Calculated properties

r2SCAN meta-GGA run on cubic GeTe (space group #225) finished: volume per atom = 27 A^3/atom [lab value: volume 27.27 Å³/atom (diffraction)]
rev-vdW-DF2 run on Cu₃Ba₂O₄Cl₂ (space group #139) finished: volume per atom = 19 A^3/atom [lab value: volume 19.10 Å³/atom (diffraction)]
OFR2 run on fluorite CdF2 (space group Fm-3m) finished: volume per atom = 13 A^3/atom [lab value: volume 13.03 Å³/atom (diffraction)]
PET-OMATPES (a learned potential that was trained on r2SCAN), at its own relaxed structure and not DFT's run on D019 Al₃Y (space group #194) finished: volume per atom = 20 A^3/atom
PBE+D3 run on Mo₂K₂O₇ (space group #2) finished: volume per atom = 16 A^3/atom [lab value: volume 15.79 Å³/atom (diffraction)]
revPBE+D3 run on pyrite-type MnTe₂ (remark: D3 may have made this false) finished: volume per atom = 22 A^3/atom [lab value: volume 27.89 Å³/atom (diffraction)]
revPBE+D3 run on FeOCl (space group #59) (remark: D3 may have made this false) finished: volume per atom = 16 A^3/atom [lab value: volume 16.47 Å³/atom (diffraction)]
AM05 run on Cr2GeC MAX phase (space group P63/mmc) finished: volume per atom = 11 A^3/atom
HSE06+D3 run on Li₂GeO₃ (space group #36) finished: volume per atom = 10 A^3/atom [lab value: volume 10.66 Å³/atom (diffraction)]
AM05 run on B2 AgSc (space group #221) finished: volume per atom = 19 A^3/atom [lab value: volume 19.86 Å³/atom (diffraction)]
PET-OMat (a learned potential that was trained on PBE), at its own relaxed structure and not DFT's run on K₂O₂ (space group #64) finished: volume per atom = 20 A^3/atom [lab value: volume 19.10 Å³/atom (diffraction)]
AM05 run on wurtzite MgTe finished: volume per atom = 34 A^3/atom [lab value: volume 33.00 Å³/atom (diffraction)]
optB88-vdW run on brunogeierite (Fe₂GeO₄) finished: volume per atom = 11 A^3/atom [lab value: volume 10.63 Å³/atom (diffraction)]
HSE06 hybrid DFT run on Nb₄Sr₅O₁₅ (space group #165) finished: volume per atom = 13 A^3/atom [lab value: volume 13.30 Å³/atom (293 K, diffraction)]
rev-vdW-DF2 run on Heusler Co2TiSn (space group Fm-3m) finished: volume per atom = 14 A^3/atom [lab value: volume 13.96 Å³/atom (diffraction)]
HSE06+D3 run on Bi2MnTe4 (space group R-3m) (remark: D3 may have made this false) finished: volume per atom = 30 A^3/atom [lab value: volume 31.69 Å³/atom (diffraction)]
DFT-LDA run on MgTe2O5 (space group Pbcn) finished: volume per atom = 14 A^3/atom [lab value: volume 14.44 Å³/atom (295 K, diffraction)]
HSEsol run on NZP-type RbTi₂P₃O₁₂ finished: volume per atom = 13 A^3/atom [lab value: volume 12.97 Å³/atom (295 K, diffraction)]
BLYP run on B1 ZrN finished: volume per atom = 13 A^3/atom [lab value: volume 11.99 Å³/atom (diffraction)]
LAK run on Li2WO4 (space group R-3) finished: volume per atom = 14 A^3/atom [lab value: volume 13.61 Å³/atom (diffraction)]
r2SCAN+D3 run on Ga₃Sc₅ (space group #193) finished: volume per atom = 21 A^3/atom
r2SCAN0 run on ZnCs₂Ge₃Se₈ (space group #19) finished: volume per atom = 32 A^3/atom [lab value: volume 30.14 Å³/atom (293 K, diffraction)]
MACE-MPA-0 (a learned potential that was trained on PBE), at its own relaxed structure and not DFT's run on Cu3Au-type Pt₃Sc finished: volume per atom = 16 A^3/atom [lab value: volume 15.50 Å³/atom (diffraction)]
revTPSS run on Tl₃PS₄ (space group #62) finished: volume per atom = 27 A^3/atom [lab value: volume 26.53 Å³/atom (diffraction)]
r2SCAN meta-GGA run on InF₃ (space group #167) finished: volume per atom = 15 A^3/atom [lab value: volume 15.19 Å³/atom (diffraction)]
SCAN run on PbVO2(SeO3)F (space group Pbca) finished: volume per atom = 14 A^3/atom [lab value: volume 14.46 Å³/atom (293 K, diffraction)]
DFT (PBEsol) run on Rh2S3 (space group Pbcn) finished: volume per atom = 15 A^3/atom [lab value: volume 15.54 Å³/atom (diffraction)]
HSEsol run on CdI2-type GeI₂ finished: volume per atom = 35 A^3/atom [lab value: GeI2 (P-6m2): volume 32.94 Å³/atom (diffraction)]
r2SCAN+rVV10 run on Li2PbGeS4 (space group I-42m) finished: volume per atom = 21 A^3/atom
PBE0 run on Tl-2212 (Cu₂CaBa₂Tl₂O₈) finished: volume per atom = 15 A^3/atom [lab value: volume 14.52 Å³/atom (diffraction)]
revPBE run on cubic Sb₂O₃ finished: volume per atom = 26 A^3/atom [lab value: volume 17.34 Å³/atom (diffraction)]
MS2 run on cubic perovskite NbKO₃ finished: volume per atom = 13 A^3/atom [lab value: NbKO3 (P4mm): volume 12.98 Å³/atom (diffraction)]